First-principles data

[HSE06 hybrid DFT] Al6P2As3Sb (No. 25): theoretical Eg^dir = 1.288 eV
[HSE06 hybrid DFT] AlGa3TiO8 (Cm), at 15 GPa: theoretical Eg^dir = 4.559 eV
[LC-ωPBE] ordered Sb2Te0.5Se2.5 (No. 8): theoretical Eg^dir = 3.664 eV
[v2-sregTM] Ca3CdO4 (No. 47), (001) biaxial strain, ε = -1%: theoretical Eg^dir = 2.906 eV
[DSH] Ruddlesden-Popper Sr2TiO4, +0.75% shear, axes [001] and [110]: theoretical Eg^dir = 4.930 eV
[AK13] K3GeSe3 (No. 12), (010) biaxial strain, ε = -3.6%: theoretical Eg^dir = 2.818 eV
[HISS] orthorhombic CsPbBr3, +0.8% [001] uniaxial strain: theoretical Eg^dir = 4.169 eV
[PBEsol+D3] MgGeN2 (No. 166): theoretical Eg^dir = 2.843 eV; vs lab value: MgGeN2 (Pna21): band gap 4.28 eV (film, optical transmittance)
[WC] InBN2 (No. 115): theoretical Eg^dir = 0.771 eV
[BLYP+D3(BJ)] CaBi2O6 (No. 162), (0001) biaxial strain, ε = +0.5% (remark: doubtful: it relaxed to a cell whose proportions differ from the given one's by over 8%): theoretical Eg^dir = 0.297 eV
[rVV10] RaGa2H6 (No. 160): theoretical Eg^dir = 2.316 eV
[r2SCAN+D3(BJ)] LuTaO4 (No. 13): theoretical Eg^dir = 4.943 eV
[HISS] Ga4BNP4 (No. 160): theoretical Eg^dir = 0.912 eV, harmonic average of the effective mass of holes over crystal directions = 0.298 m0
[M06-SX] Mg5ZnO6 (No. 155): theoretical Eg^dir = 4.834 eV
[DFT (PBEsol)] InGa2AlAs4 (No. 25): theoretical Eg^dir = 0.425 eV
[HSE06 hybrid DFT] CuPbAsO4 (No. 2), (001) biaxial strain, ε∥ = +1.5%, ε⊥ = 0: theoretical Eg^dir = 3.362 eV
[HSE06 hybrid DFT] MgO (Fm-3m): theoretical Eg^dir = 6.594 eV; vs lab value: band gap 7.5 eV (cubic)
[HSE06 hybrid DFT] Cs2Y2S3Te (No. 156), (0001) biaxial strain, ε = -4.5%: theoretical Eg^dir = 1.750 eV
[rSCAN] GaAlNP (Pmc21): theoretical Eg^dir = 0.709 eV
[GLLB-SC] tetragonal YNbO4 (No. 88), (001) biaxial strain, ε∥ = +2.4%, ε⊥ = 0: theoretical Eg^dir = 6.629 eV; vs lab value: unstrained YNbO4 (C2/c): optical gap 4.3 eV (luminescence excitation spectrum)
[DD-r2SCANH] Li3MoO3F3 (No. 146), P = 3 GPa: theoretical Eg^dir = 7.653 eV
[HSE06 hybrid DFT] ordered In0.25Al0.75N (No. 156): theoretical Eg^dir = 2.595 eV
[MN12-SX] calcite CaCO3, (10-10) biaxial strain, ε = +0.75%: theoretical Eg^dir = 7.355 eV
[HISS] YTlSe2 (No. 166): theoretical Eg^dir = 2.881 eV